[r2SCAN+rVV10, corrected for spin-orbit coupling] S4Tl3V [#217]: energy of formation = -0.67 eV/atom
[PBE+D3] fcc Ca: volume = 40.1 Å³/atom; vs measured: volume = 43.34 Å³/atom (diffraction)